DFT results

scheelite-type PbMoO₄ / r²SCANh (remark: the highest polar mode's) / TO phonon frequency at Γ: 778 cm-1
tetragonal GeO₂ / rev-vdW-DF2 / C33: 514 GPa / C44: 138 GPa / C66: 238 GPa; vs experimental value: C33 = 599.4 GPa (single crystal, ultrasonics), C44 = 161.5 GPa (rutile structure, 298 K), C66 = 258.4 GPa (rutile structure, 298 K)
orthorhombic BaLa₂In₂S₇ in Pbam, no. 55 / HSE / E_f: -1.74 eV atom⁻¹
cubic RhSb₃ in Im3̄, no. 204 / SCAN / a-axis length: 9.255 Å; vs experimental value: a = 9.232 Å (CoAs3 type)
perovskite SmScO₃ / r²SCAN+rVV10 / ε(0): 22.9; vs experimental value: static permittivity = 24 (capacitance at room temperature)
wurtzite AlN / B3LYP / ε∞: 4.05; vs experimental value: electronic permittivity = 4.6
hexagonal BaMnO₃ in P6₃mc, no. 186 / revPBE+D3 / calculated lowest direct bandgap: 2.13 eV
cubic CeOs₄P₁₂ in Im3̄, no. 204 / vdW-DF-cx / E_f: -0.67 eV atom⁻¹
beryl (Be₃Al₂Si₆O₁₈) / r²SCAN0 / calculated lowest direct bandgap: 8.53 eV; vs experimental value: band gap = 8.9 eV (single crystal, 300 K, estimate from VUV reflection and luminescence excitation spectra)
NaB3O5 in P21/c / optB88-vdW / cell volume per atom: 11.1 Å³ per atom; vs experimental value: volume = 11.12 Å³/atom (diffraction)
CeRhIn5 in P4/mmm / LAK (remark: in its own antiferromagnetic order) / net magnetization: 0.00 μB/atom
CoPt3 in Pm-3m / BLYP / bulk modulus K: 189 GPa
SmAlO₃ perovskite, on the r2SCAN+rVV10 structure / r²SCAN (remark: of the electrons alone, at long wavelengths) / index of refraction: 2.02 / Δn: 0.0414
TlAsS2 in P21/c, on the r2SCAN+rVV10 structure / DD-RSH-CAM with spin-orbit coupling / calculated lowest direct bandgap: 2.47 eV; vs experimental value: band gap = 1.8 eV (lorandite)
orthorhombic Ba₃Er₂P₄S₁₆ in Pbcn, no. 60 / r²SCAN0 (remark: 4f levels left out) / calculated band-gap energy: 4.40 eV
half-Heusler MnNiSb in F-43m / B3LYP / μ_spin(Mn): 4.10 μB / μ_spin(Ni): 0.07 μB; vs experimental value: ordered moment = 3.85 μB (half-Heusler, for Mn, spin moment only, XMCD sum rules), ordered moment = 0.19 μB (for Ni, 15 K, polarized neutron scattering)